In experiments on unstrained SiO2 (P42/mnm), the optical gap is 8.75 eV (single crystal, 290 K, optical absorption threshold). Within HSE06@PBE, SiO2 (space group P6222) (+1.5% biaxial strain in the (10-10) plane, other dimensions held) is found to have a calculated smallest direct gap of 7.490 eV.
Measurements on BaSrTi2O6 (alloy, Pm-3m) find a smallest direct gap of 3.96 eV (film, optical transmittance). Within GLLB-SC, BST50 (space group Fm-3m) ((001)-plane biaxial strain: +1.5%) is found to have a calculated smallest direct gap of 3.701 eV.
CTe3O (space group Cm) was studied in rev-vdW-DF2, where its mean distance from the O site to its 2 nearest neighbours equals 2.110 Å.
As measured, unstrained Te (trigonal, P3121) has a band gap of 0.32 eV (quoted from earlier literature). Within GGA-PBEsol, tellurium (space group Pm-3m) (-1% uniaxial strain parallel to [110]) is found to have a calculated band gap of 0.00 eV.
AgNiF4 (space group Cmmm) was studied in SevenNet-0 (machine-learned potential), where its shear modulus (Hill average) equals 11.85 GPa and its Young's modulus (Hill average) equals 33.62 GPa.
Within r²SCAN, an isolated sheet of Mo3Se5Te (remark: doubtful) is found to have an electron affinity of 3.82 eV.
scandium tantalate (space group Pmn2_1) was studied in SevenNet-l3i5 (machine-learned potential), where its volume equals 19.9 Å³/atom.
Within GGA-PBEsol, In2Al3As5 (space group I-4m2) is found to have a volume of 24.9 Å³/atom.